Computed values

* K₂CrF₆ (P3̄m1, No. 164): r2SCAN+rVV10 E_form -3.07 eV per atom
* Cs₂SiSe₃ (C2/m, No. 12): HSEsol E_form -1.13 eV per atom
* Rb2Cu3ScF12 (P1): a test of r2SCAN's magnetic order (no splitting calculated) average altermagnetic spin splitting (HSE06) 0.000 eV
* LiOH·H₂O (Cmc2₁, No. 36): r2SCAN+D4 calculated lowest direct bandgap 5.07 eV
* Pb2Ga2S5 (I-4m2): r²SCAN magnetic moment 0.00 μB/atom
* Mg₂VB₆ (R3̄m, No. 166): r²SCAN compression modulus 177 GPa
* Cr₃Ni (Pm3̄m, No. 221), NSP calculation: r²SCAN volumetric mass density 8.02 g/cm^3, cohesive energy Ec 3.40 eV per atom, total density of states (TDOS) at EF 1.00 per eV per atom
* LiMn₅Ge₂ (R3m, No. 160): GGA-PBE atomic volume 12.2 Å^3/atom
* TlAgTeO3 (Iba2): DD-r2SCANH with spin-orbit coupling calculated band gap Eg 3.70 eV
* FeF₃ (P6₃/mmc, No. 194): r2SCAN+U largest atomic magnetic moment 4.05 Bohr magnetons, magnetic polarization J 0.00 T, energy gain of the FM state over the most stable alternative spin configuration -84.9 meV per magnetic atom; vs expt.: FeF3 (Fd-3m): ordered moment = 3.32 μB (for Fe, by neutron scattering); FeF3 (R-3c): saturation magnetisation = 0.00402 T (300 K, weak ferromagnetic moment)
* CN₂S₂Cl₂ (P1̄, No. 2): r2SCAN+D4 calculated lowest direct bandgap 1.92 eV
* BaBe₃Te₄ (Ama2, No. 40): r2SCAN+rVV10 magnetic moment 0.00 μB/atom
* CuTaMoS₄ (Pmma, No. 51): GGA-PBE atomic volume 16.9 Å^3/atom
* CsZnPdF₅ (Imma, No. 74): r2SCAN+rVV10 atomic volume 15.9 Å^3/atom
* KMgAs (P4/nmm, No. 129): r²SCAN magnetic moment 0.00 μB/atom
* BaPaTaO6 (P-6c2): r²SCAN atomic volume 17.2 Å^3/atom
* KMgBr3 (Pnma): DD-RSH-CAM with spin-orbit coupling offset of the lowest direct gap above the band gap calculated with DD-RSH-CAM 0.00 eV
* K₂WO₃S (C2/m, No. 12): HSE calculated lowest direct bandgap 4.64 eV
* BaLaMnO₄ (I4mm, No. 107), double counting: following, kelvin: 600: PBEsol+DMFT at 600 K, paramagnetic gap in the paramagnetic DMFT spectral function 0.5 eV, maximum persistent local moment μ_loc (one Cartesian component, paramagnetic DMFT) 3.9 Bohr magnetons, largest unscreened (instantaneous) local moment along one axis within DMFT 3.95 Bohr magnetons
* Be2AlF7 (P-4m2): HSE calculated lowest direct bandgap 10.48 eV
* Li₃CuTiS₄ (P6₃mc, No. 186): r2SCAN+D4 E_form -1.23 eV per atom
* LuMgNi₂As₂ (P6₃/mmc, No. 194): r²SCAN volumetric mass density 7.95 g/cm^3, ΔE vs. competing phases 40 meV/atom, cohesive energy Ec 4.31 eV per atom, total density of states (TDOS) at EF 0.40 per eV per atom
* CuAlP₂Se₆ (R3, No. 146): r2SCAN+rVV10 volumetric mass density 4.52 g/cm^3, ΔE vs. competing phases -18 meV/atom, cohesive energy Ec 3.48 eV per atom
* TlCuF6 (P-1): r²SCAN E_form -1.72 eV per atom